Simulation summary

With r²SCAN, we obtain for Sr4Ta2O9 (space group P-3m1, no. 164) a volume of 15.3 Å³ per atom. With r2SCAN+rVV10, we obtain for KLi2VS4 (space group I-42m) a magnetic moment of 0.00 μB per atom. With r2SCAN+rVV10, we obtain for NbAs2 (space group C2/m, no. 12) a calculated band gap of 0.00 eV. Measurements on it find a band gap of 0 eV (a metal, no gap). Calculations on Cs2K3TlO4 (space group P21/m, no. 11) with r²SCAN (remark: the crystal is unstable) yield an energy to give off O2 of 3.26 eV per molecule. With PBEsol, we obtain for Li5Cr2H13 (space group C2/m, no. 12) a largest atomic moment of 0.75 μB, a magnetisation of 0.00 T and a lead of parallel spins over the best other order of -9 meV per magnetic atom. Calculations on TeO3 (space group R-3c) with HSE06 yield a calculated band gap of 3.02 eV. As measured, TeO3 (R-3c) has a band gap of 3.25 eV (VF3-type rhombohedral (phase I, beta-TeO3), powder). Calculations on LiC (space group Immm, no. 71) with r²SCAN yield a formation energy of -0.08 eV per atom. Experimentally, it has a formation enthalpy of -14.2 kcal/mol for Li2C2 (orthorhombic). Calculations on GdAg2Si2 (space group I4/mmm, no. 139) with r²SCAN yield a bulk modulus of 104 GPa. With r2SCAN+U, we obtain for Na2GeO3 (space group Cmc21) a formation energy of -2.02 eV per atom. With r2SCAN+rVV10, we obtain for Cs2HgFe(CN)6 (space group Fm-3m, no. 225) (without spin polarization) a shear modulus of 4 GPa and a Young's modulus of 11.7 GPa. Calculations on Tl2VF5 (space group P4/mmm, no. 123) with r2SCAN+U yield a volume of 18.9 Å³ per atom. With r²SCAN, we obtain for GdBi2 (space group C2/m) a magnetic moment of 0.00 μB per atom.